First-principles data

RbBiO3 (No. 148)
functional: DFT-PBE
mean atomic volume: 19 Å³ per atom

HfReB4 (Cmmm)
functional: DFT-r2SCAN
mean atomic volume: 10 Å³ per atom

K3Mo2Br3Cl6 (P1)
functional: r2SCAN+U+rVV10
mean atomic volume: 28 Å³ per atom

VCl3 (P-1)
functional: r2SCAN+U
mean atomic volume: 25 Å³ per atom
observed: VCl3 (R-3): volume 22.62 Å³/atom (diffraction)